DFT results

Q: What does LDA give for Na5Li3O4 (space group P-43m)?
A: The volume is 11.4 Å³/atom.

Q: What does PET-OMat-S (machine-learned potential) give for CdZnSe2 (space group Pmc2_1)?
A: The volume is 26.6 Å³/atom.

Q: What does r2SCAN+rVV10 give for Y2Fe2BC (space group Imma)?
A: The volume is 15.3 Å³/atom.

Task: estimate the optB88-vdW result for TiGeSi2O8 (space group Immm) ((001)-plane biaxial strain: +0.8%).
Answer: volume 9.2 Å³/atom

Q: What does MACE-MPA-0 (machine-learned potential) give for MgYAlGe2 (space group P3m1)?
A: The volume is 22.1 Å³/atom.

Task: estimate the SevenNet-l3i5 (machine-learned potential) result for ZnHfO3 (space group R3c).
Answer: volume 11.9 Å³/atom

Task: estimate the OFR2 result for Nb3Mo (space group Immm).
Answer: volume 17.0 Å³/atom

Q: What does r2SCAN+D3(BJ)-ATM give for Y2LuInO (space group P4/mmm)?
A: The volume is 21.0 Å³/atom.

Task: estimate the optB88-vdW result for Ti2Ta5Mo (space group I4/mmm).
Answer: volume 17.4 Å³/atom

Q: What does HISS give for Mo2Ag2Cu (space group I4mm)?
A: The volume is 15.2 Å³/atom.

Task: estimate the PBEsol result for MgZn5Te6 (space group P3m1) ((10-10)-plane biaxial strain: -0.8%).
Answer: volume 28.5 Å³/atom

Q: What does PBEsol give for MgHfN2 (space group I4_1/amd)?
A: The volume is 11.0 Å³/atom.

Task: estimate the r²SCAN result for BeCa3O4 (space group I-42m).
Answer: volume 13.0 Å³/atom

Task: estimate the SevenNet-l3i5 (machine-learned potential) result for AgZnGe (space group F-43m).
Answer: volume 19.8 Å³/atom

Task: estimate the MACE-MPA-0 (machine-learned potential) result for Zr3ZnPtNiAl3 (space group P-6).
Answer: volume 17.1 Å³/atom

Q: What does PBEsol give for Cd2OTe (space group I-42d) (+1.5% biaxial strain in the (001) plane)?
A: The volume is 23.3 Å³/atom.

Task: estimate the PBEsol result for HfZrCSi (space group Pmn2_1).
Answer: volume 15.5 Å³/atom

Q: What does r²SCAN give for dhcp palladium (+1.6% axial strain in the [11-20] direction)?
A: The volume is 15.0 Å³/atom.
In experiments on unstrained Pd (Fm-3m), the volume is 14.75 Å³/atom (diffraction).

Task: estimate the r²SCAN result for TiPdGe (space group P-62m).
Answer: volume 15.5 Å³/atom
In experiments on it, the volume is 15.52 Å³/atom (293 K, diffraction).

Q: What does PET-MAD-S 1.6 (machine-learned potential) give for C4Nb5Mo3 (space group Cm)?
A: The volume is 13.5 Å³/atom.

Task: estimate the LDA result for LaRuGeN (space group P4/nmm).
Answer: volume 16.6 Å³/atom

Task: estimate the SCAN+rVV10 result for InAl2P2Sb (space group Imm2).
Answer: volume 24.4 Å³/atom

Q: What does LDA give for InAl3Sb2As2 (space group R3m)?
A: The volume is 26.8 Å³/atom.

Task: estimate the PET-OMat-S (machine-learned potential) result for Li2HgSnSeTe3 (space group Cm).
Answer: volume 32.0 Å³/atom